Within DFT (PBEsol), Si4C3Ge (space group Cm) (-1% [001] uniaxial strain) is found to have an atomic volume of 12.4 A^3/atom. Within PET-OMAD-S (machine-learned potential), ZrTaSi2 (space group P2_1/m) (-1.6% [001] uniaxial strain) is found to have an atomic volume of 15.9 A^3/atom. CuBiV2O7 (space group C2) was studied in DFT (PBEsol), where its atomic volume equals 13.3 A^3/atom. 33R-SiC (space group R3m) (-0.8% [0001] uniaxial strain) was studied in DFT (r2SCAN), where its atomic volume equals 10.3 A^3/atom. In experiments on unstrained SiC (P3m1), the volume is 10.34 Å³/atom (diffraction). Within DFT (PBEsol), NiB (space group P6_3/mmc) (+3% (0001) biaxial strain) is found to have an atomic volume of 8.6 A^3/atom. In experiments on unstrained NiB (Cmcm), the volume is 8.02 Å³/atom (diffraction). Within GFN1-xTB (tight binding), WMo3S3Se5 (space group P3m1) (+1.5% (0001) biaxial strain) is found to have an atomic volume of 19.3 A^3/atom. Within DFT (PBE), VNbS4 (space group Cmmm) is found to have an atomic volume of 19.2 A^3/atom. ScTaO4 (space group I-4m2) (+3% [100] uniaxial strain) was studied in DFT (PBEsol), where its atomic volume equals 13.3 A^3/atom. Within PET-OMat-S (machine-learned potential), HfZr3O8 (space group Amm2) is found to have an atomic volume of 11.5 A^3/atom. Within SevenNet-0 (machine-learned potential), PbHfO2S (space group P4/mmm) is found to have an atomic volume of 17.4 A^3/atom. Within PET-OMAD-S+D3(BJ) (machine-learned potential), LaCuOSe (space group P4/nmm) (remark: doubtful: it relaxed to a cell whose proportions differ from the given one's by over 8%) is found to have an atomic volume of 16.5 A^3/atom. Experimentally, LaCuOSe (P4/nmm) has a volume of 18.19 Å³/atom (diffraction). Within DFT (PBEsol), Sn3SiC4 (space group P-43m) is found to have an atomic volume of 14.3 A^3/atom. Within CHGNet 0.3.0 (machine-learned potential), L12 TaCo3 is found to have an atomic volume of 12.1 A^3/atom. Measurements on TaCo3 (Pm-3m) find a volume of 12.36 Å³/atom (diffraction). MoSTe (space group R3m) was studied in DFT (r2SCAN), where its atomic volume equals 22.2 A^3/atom. Within PET-OMat-S+D3(BJ) (machine-learned potential), WMo3S8 (space group P-6m2) is found to have an atomic volume of 17.5 A^3/atom. Within PW91, HfSiO4 (space group Cmmm) is found to have an atomic volume of 10.4 A^3/atom. In experiments on HfSiO4 (I41/amd), the volume is 10.73 Å³/atom (diffraction). Mn5S8 (space group C2/m) was studied in DFT (PBEsol), where its atomic volume equals 14.5 A^3/atom. Within DFT (PBEsol), HfZr4CN4 (space group Imm2) is found to have an atomic volume of 11.9 A^3/atom. K3VO3 (space group P2_13) was studied in PBE+U, where its atomic volume equals 22.9 A^3/atom. SnGe (space group Imm2) was studied in DFT (LDA), where its atomic volume equals 28.2 A^3/atom. SrCu2O2 (space group I4_1/amd) (-1% (110) biaxial strain) was studied in DFT (PBE), where its atomic volume equals 15.1 A^3/atom. Within DFT (PBEsol), ScZnTl (space group P63/mmc) is found to have an atomic volume of 19.7 A^3/atom. Mn3NiN (space group P4/mmm) was studied in DFT (PBEsol), where its atomic volume equals 10.2 A^3/atom. In the lab, Mn3NiN (Pm-3m) shows a volume of 11.74 Å³/atom (diffraction). Within DFT (PBE), β-Si3N4 (space group P63/m) (+1% biaxial strain in the (0001) plane) is found to have an atomic volume of 10.8 A^3/atom. Experiment gives unstrained Si3N4 (P63/m) a volume of 10.42 Å³/atom (diffraction). 2H-WTe2 (+0.75% (0001) biaxial strain) was studied in rev-vdW-DF2, where its atomic volume equals 25.8 A^3/atom. Within rigid-ion Morse (force field), SnSi2O6 (space group C2) (-1% [001] uniaxial strain) is found to have an atomic volume of 14.7 A^3/atom. Within PET-MAD-S 1.6 (machine-learned potential), Sr2Ti2O3Se3 (space group Cmmm) (at 1.5 GPa) is found to have an atomic volume of 18.1 A^3/atom. Ta2W2Ge3Si5 (space group Pm) (+1.2% uniaxial strain along [001]) was studied in DFT (PBEsol), where its atomic volume equals 14.6 A^3/atom. Within PET-OMat-S (machine-learned potential), VCo2NiSi2 (space group P21/m) (-0.5% uniaxial strain along [001]) is found to have an atomic volume of 11.5 A^3/atom. Within PBE+D3(BJ), TaW2MoSe8 (space group P-6m2) is found to have an atomic volume of 20.2 A^3/atom. TaSnS4 (space group Cmmm) was studied in PW91, where its atomic volume equals 23.1 A^3/atom. Ga7P4As3 (space group Cm) was studied in PET-OMAD-S (machine-learned potential), where its atomic volume equals 21.2 A^3/atom.